{"compound": "zinc-blende SnGe", "method": "PET-OMAD-S (machine-learned potential)", "average volume per atom [Å^3/atom]": 28.5}
{"compound": "Al3GaTe3Se", "space_group": "Immm", "method": "PBEsol", "average volume per atom [Å^3/atom]": 23.3}
{"compound": "InTe (indium(II) telluride)", "space_group": "R3m", "method": "PBE+D3(BJ)", "average volume per atom [Å^3/atom]": 35.2, "experiment": "InTe (Fm-3m): volume 29.22 Å³/atom (diffraction)"}
{"compound": "Ge3Si3N8", "space_group": "Imm2", "method": "PET-MAD-S 1.6 (machine-learned potential)", "average volume per atom [Å^3/atom]": 9.0}
{"compound": "Fe2Co", "space_group": "Fmmm", "method": "PBEsol", "average volume per atom [Å^3/atom]": 11.0}
{"compound": "NbV2C3", "space_group": "Immm", "method": "PBE", "average volume per atom [Å^3/atom]": 9.9}
{"compound": "ferroelectric lithium metatantalate", "method": "PET-MAD-S 1.6 (machine-learned potential)", "average volume per atom [Å^3/atom]": 10.5, "experiment": "volume 10.56 Å³/atom (diffraction)"}
{"compound": "CaCdF4", "space_group": "Pmmn", "method": "PBE", "average volume per atom [Å^3/atom]": 13.9}
{"compound": "La3ScO6", "space_group": "R3", "method": "SevenNet-0 (machine-learned potential)", "average volume per atom [Å^3/atom]": 16.1}
{"compound": "CsKTl2F6", "space_group": "F-43m", "method": "PBE", "average volume per atom [Å^3/atom]": 22.5}
{"compound": "In3GaAs2Sb2", "space_group": "Fmm2", "method": "PBE", "average volume per atom [Å^3/atom]": 31.3}
{"compound": "zinc-blende GaP", "space_group": "F-43m", "method": "PBEsol", "average volume per atom [Å^3/atom]": 20.1, "experiment": "volume 20.24 Å³/atom (diffraction)"}
{"compound": "HgZn3Te4", "space_group": "Cm", "method": "r2SCAN", "average volume per atom [Å^3/atom]": 30.2}
{"compound": "AgCu2", "space_group": "P-3m1", "method": "PET-OMAD-S (machine-learned potential)", "average volume per atom [Å^3/atom]": 13.3}
{"compound": "ScAlN2", "space_group": "P4/mmm", "method": "LDA", "average volume per atom [Å^3/atom]": 9.7}
{"compound": "cubic disodium molybdate", "method": "r2SCAN+rVV10", "average volume per atom [Å^3/atom]": 13.1, "experiment": "volume 13.50 Å³/atom (298 K, diffraction)"}